DFT results

Crystal; Symmetry; Method; Volume [Å^3/atom]; measured
LaY3Hf3; Amm2; MS0; 28; -
Hf2Al; P63/mmc; r²SCAN-L; 20; -
Fe8Co2Pd4CuNi; I4/mmm; MACE-MPA-0 (machine-learned potential); 13; -
FeAl; Imma; PET-OMat-S (machine-learned potential); 12; FeAl (Pm-3m): volume = 12.32 Å³/atom (diffraction)
Al3Ga5As7Sb; Pm; GFN1-xTB (tight binding); 24; -
In4Te3S; Fmm2; r²SCAN-L; 32; -
Zn3CdGe4N8; P1; SevenNet-0 (machine-learned potential); 12; -
Mn3Fe9Co2Ni; Cm; MEAM (force field); 12; -
LuScPd2; Immm; HSE12s; 19; -
Ge3C2; Imm2; GFN1-xTB (tight binding); 15; -
PbSnO3; R3c; DFT (PBEsol); 14; PbSnO3 (Fd-3m): volume = 15.39 Å³/atom (diffraction)
LaYFe2CGe2; Cm; PET-OMat-S (machine-learned potential); 17; -
Mg2Hf2Pt4SbAs3; C2; PET-OMAD-S (machine-learned potential); 20; -
B4P2AsSb; R3m; DFT (PBEsol); 14; -
IrBiSb; P2_1/c; r2SCAN meta-GGA; 24; -
Ca2PtPd; Fm-3m; DFT (PBEsol); 20; -
LaRhAsO; P4/nmm; DFT (PBEsol); 18; -
Mg2LaPt2; Fmmm; SevenNet-l3i5 (machine-learned potential); 21; -
InBiSe2; R3m; PET-OMat-S (machine-learned potential); 30; -
Ga3AlN4; R3m; HSE06 hybrid DFT; 11; -
GeO2; C2/m; rigid-ion Morse (force field); 10; GeO2 (P42/mnm): volume = 9.23 Å³/atom (diffraction)
LaCoPdSb2; P4/nmm; DFT (PBEsol); 20; -
Ta7V6; R-3m; DFT (PBEsol); 16; -
U2ReAl3; P6_3/mmc; DFT (PBEsol); 18; -
Mn3B4; C2/m; r2SCAN meta-GGA; 8; Mn3B4 (Immm): volume = 8.24 Å³/atom (diffraction)
9R Li; -; r2SCAN meta-GGA; 20; volume = 21.06 Å³/atom (20 K, diffraction)
CuAg4Au3Al; Cm; HSE06 hybrid DFT; 17; -
Ca2ScCu9; C2/m; r2SCAN meta-GGA; 15; -
wurtzite CdO; P6_3mc; CHGNet 0.3.0 (machine-learned potential); 17; CdO (Fm-3m): volume = 12.95 Å³/atom (diffraction)
Zr2Ti3VN8; Cm; r2SCAN meta-GGA; 10; -
Fe3Co8Pd2; C2/m; SevenNet-0 (machine-learned potential); 12; -
SrZnSb2; I4/mmm; r2SCAN meta-GGA; 28; SrZnSb2 (Pnma): volume = 28.08 Å³/atom (diffraction)